{"compound": "intermetallic Zr3Ga2", "space_group": "P4/mbm, no. 127", "system": "+1.5% [100]/[001] shear strain", "method": "DFT (r2SCAN)", "density of states N(E) averaged over approximately EF ± 0.2 eV [states/eV per atom]": 1.051, "E(ε) − E(0) [meV atom⁻¹]": 1.260, "τ_shear [GPa]": 1.365}
{"compound": "Ni4GeSi3", "space_group": "Pm", "method": "DFT-PBE", "average volume per atom [Å^3/atom]": 12.7}
{"compound": "NiAs-type BiPt", "space_group": "P6_3/mmc, no. 194", "method": "DFT-PBEsol", "average volume per atom [Å^3/atom]": 22.6, "expt.": "volume = 22.13 Å³/atom (diffraction)"}
{"compound": "NbSbI", "space_group": "P3m1", "system": "on the lattice of NbAsI", "method": "DFT (r2SCAN)", "calculated band gap Eg [eV]": 0.00}
{"compound": "intermetallic Ce2Zn17", "space_group": "R-3m, no. 166", "method": "PET-OMat-S (machine-learned potential)", "average volume per atom [Å^3/atom]": 16.5, "expt.": "volume = 16.68 Å³/atom (diffraction)"}
{"compound": "VOCl", "system": "sheet", "method": "HSEsol", "maximum local spin moment [μB]": 1.856}
{"compound": "barium hafnium hydride BaHfH6", "space_group": "R-3m, no. 166", "method": "PBE+SOC", "density of states N(E) averaged over approximately EF ± 0.2 eV [states/eV per atom]": 0.080}
{"compound": "SnGeBi2Te5", "space_group": "R3m, no. 160", "method": "optB88-vdW", "remark": "without LO-TO splitting", "top zone-centre optical mode [cm-1]": 166}
{"compound": "potassium cadmium antimonide KCdSb", "space_group": "P4/nmm, no. 129", "system": "-1% isotropic strain within the (001) plane", "method": "PET-MAD-S 1.6 (machine-learned potential)", "E(ε) − E(0) [meV atom⁻¹]": 0.897, "average in-plane stress (σxx + σyy)/2 (tensile > 0) [GPa]": -0.460}
{"compound": "wurtzite AlSb", "space_group": "P6_3mc, no. 186", "method": "AM05", "hole effective mass (harmonic mean over directions) [m_e]": 0.223, "expt.": "AlSb (F-43m): hole mass = 0.4 m_e"}
{"compound": "cesium lead iodide CsPbI3", "space_group": "Amm2, no. 38", "method": "DFT-PBEsol", "average volume per atom [Å^3/atom]": 47.0, "expt.": "CsPbI3 (Pnma): volume = 44.51 Å³/atom (295 K, diffraction)"}
{"compound": "tantalum platinum sulfide TaPtS4", "space_group": "P2/m, no. 10", "method": "DFT (LDA)", "density of states N(E) averaged over approximately EF ± 0.2 eV [states/eV per atom]": 0.533}
{"compound": "ordered Hf0.25Zr0.75O2", "space_group": "Immm, no. 71", "method": "MACE-MPA-0 (machine-learned potential)", "bulk elastic modulus [GPa]": 199}
{"compound": "indium telluride InTe", "space_group": "I4/mcm, no. 140", "method": "PET-OMAD-S (machine-learned potential)", "ΔEf [eV atom⁻¹]": -0.26, "expt.": "formation enthalpy = -17.2 kcal/mol (298 K)"}
{"compound": "ordered NbSe0.5Te1.5", "space_group": "P3m1, no. 156", "method": "optB88-vdW", "ΔEf [eV atom⁻¹]": -0.51}
{"compound": "Co7Cu", "space_group": "C2/m", "method": "WC", "density of states N(E) averaged over approximately EF ± 0.2 eV [states/eV per atom]": 1.087, "degree of spin polarisation around EF [%]": -71.93, "maximum local spin moment [μB]": 1.667}
{"compound": "intermetallic MnSnBi", "space_group": "Fmmm, no. 69", "system": "-1.5% isotropic strain within the (010) plane", "method": "DFT-PBE", "magnetic moment per atom [μB per atom]": 1.00}
{"compound": "scandium aluminum oxide ScAlO3", "space_group": "Cm, no. 8", "system": "-2% isotropic strain within the (100) plane", "method": "SevenNet-l3i5+D3(BJ) (machine-learned potential)", "E(ε) − E(0) [meV atom⁻¹]": 4.626, "average in-plane stress (σxx + σyy)/2 (tensile > 0) [GPa]": -3.599}
{"compound": "ordered BiBrCl0.5I1.5", "system": "freestanding sheet", "method": "PBE+D3", "remark": "doubtful", "CBM depth below vacuum [eV]": 4.00}
{"compound": "intermetallic Fe3Co2Ni", "space_group": "Cmmm, no. 65", "method": "DFT-PBE", "lattice parameter a [angstrom]": 3.896, "b lattice parameter [angstrom]": 11.70, "c-axis lattice parameter [angstrom]": 3.022, "density [g/cm³]": 8.299, "avg. NN distance rNN [angstrom]": 2.455, "minimum first-shell coordination distance d_min of Ni [angstrom]": 2.465}
{"compound": "indium gallium aluminum phosphide InGaAlP3", "space_group": "P3m1, no. 156", "method": "DFT-PBEsol", "density [g/cm³]": 3.844, "avg. NN distance rNN [angstrom]": 2.386, "lattice parameter a [angstrom]": 3.952, "c-axis lattice parameter [angstrom]": 9.722, "P-site bond length averaged over the 4 nearest neighbours [angstrom]": 2.425}
{"compound": "intermetallic LaCa", "space_group": "P4/mmm, no. 123", "method": "DFT-PBE", "remark": "without LO-TO splitting", "top zone-centre optical mode [cm-1]": 146}
{"compound": "copper cadmium oxide CuCdO2", "space_group": "P3m1, no. 156", "method": "MACE-MPA-0 (machine-learned potential)", "lowest zone-center optical phonon frequency (negative if imaginary) [cm-1]": 48.10}
{"compound": "Mn3As2P10", "space_group": "P2_1/c, no. 14", "method": "DFT-PBE", "lattice parameter a [angstrom]": 4.856, "b lattice parameter [angstrom]": 13.85, "c-axis lattice parameter [angstrom]": 7.119, "angle β between the conventional lattice vectors a and c [deg]": 102.4}
{"compound": "Ga5AlP3As3", "space_group": "Cm", "method": "DFT-PBEsol", "average volume per atom [Å^3/atom]": 21.4}
{"compound": "nickel cadmium selenide Ni3Cd3Se4", "space_group": "Pm, no. 6", "system": "keeping the Ni3Cd3Te4 lattice", "method": "DFT (r2SCAN)", "density of states N(E) averaged over approximately EF ± 0.2 eV [states/eV per atom]": 0.587}
{"compound": "SnSiGe2", "space_group": "P3m1", "method": "DFT (r2SCAN)", "total density of states (TDOS) at EF [states/eV per atom]": 0.032}
{"compound": "Se", "space_group": "P3_121, no. 152", "method": "HSE06@PBE", "calculated band gap Eg [eV]": 1.02, "expt.": "band gap = 1.84 eV (gray, helical chains)"}
{"compound": "intermetallic PdCu5Sn2", "space_group": "Pmm2, no. 25", "method": "PET-OMat-S (machine-learned potential)", "ΔEf [eV atom⁻¹]": -0.10}
{"compound": "In3GaP3As", "space_group": "R3m", "system": "+1% biaxial strain in the (0001) plane", "method": "MACE-MPA-0+D3(BJ) (machine-learned potential)", "average volume per atom [Å^3/atom]": 25.5}
{"compound": "ordered In0.5Al0.5Sb", "space_group": "P3m1, no. 156", "system": "+1% isotropic strain within the (0001) plane", "method": "DFT-PBEsol", "lowest zone-center optical phonon frequency (negative if imaginary) [cm-1]": 35.70}
{"compound": "intermetallic TiVMnFe", "space_group": "P4mm, no. 99", "system": "pressurized to 10 GPa", "method": "DFT-PBEsol", "average Fermi velocity [10⁵ m/s]": 3.677}